First-principles data

compound; space group; system; method; result; observed
tetrataenite (NiFe); -; applied [100]–[001] shear of +1.12%; LDA; "density of states within about 0.2 eV of the Fermi energy 0.712 states/eV per atom; average Fermi velocity 4.147 10⁵ m/s; spin polarization near E_F -18.75 %; largest atomic spin magnetic moment 2.409 μB"; unstrained NiFe (alloy, Fm-3m): ordered moment 2.6 μB (for Fe, neutron diffuse scattering)
Ru4PtNi; Pm; ordered Pm structure; r2SCAN; average volume per atom 13.4 Å3/atom; -
Mn2Fe4CoNi5; Pmm2; -0.5% uniaxial strain along [010]; PBEsol; "longest center-to-vertex distance in the Co coordination polyhedron 2.487 Å; mean strain normal to the load axis 0.165 %"; -
Ta2B; I4/mcm; uniaxial strain ∥ [100]: +1.5%; r2SCAN; "density of states within about 0.2 eV of the Fermi energy 0.440 states/eV per atom; strain energy E_s 4.349 meV atom⁻¹; σ (uniaxial, tension positive) 6.630 GPa"; -
Ca2NiN2; I4/mmm; applied [001]–[110] shear of +2.4%; HSEsol; theoretical VBM–CBM gap 2.35 eV; -
Pr2S2Te; I4/mmm; -; MACE-MPA-0 (machine-learned potential); average volume per atom 30.8 Å3/atom; -
Zn3BeN2O; P4/mmm; -; MACE-MPA-0 (machine-learned potential); "C44 32.96 GPa; Voigt-Reuss-Hill Poisson ratio ν_VRH 0.378; aggregate compressional wave velocity V_P 5.957 km s⁻¹; polycrystalline shear wave velocity 2.639 km s⁻¹; Debye temperature from elastic wave velocities 405.6 K"; -
Rb2AsSiH; P21/m; -; r2SCAN; "orientationally averaged effective hole mass (harmonic average) 0.561 m₀; G_VRH 7.96 GPa; Young's modulus (Voigt–Reuss–Hill average) 21.43 GPa; Voigt-Reuss-Hill Poisson ratio ν_VRH 0.346; aggregate compressional wave velocity V_P 3.204 km s⁻¹"; -
Al3NAs2; P-3m1; -; PET-OMAD-S (machine-learned potential); average volume per atom 14.5 Å3/atom; -
AgInTe2; Pna21; -; SevenNet-l3i5 (machine-learned potential); average volume per atom 35.1 Å3/atom; AgInTe2 (I-42d): volume 33.02 Å³/atom (diffraction)
AlAgMo2O8; P-3m1; -; r2SCAN+rVV10; formation enthalpy -2.12 eV/atom; -
WZn12; Im-3; -; PBEsol; average volume per atom 14.9 Å3/atom; -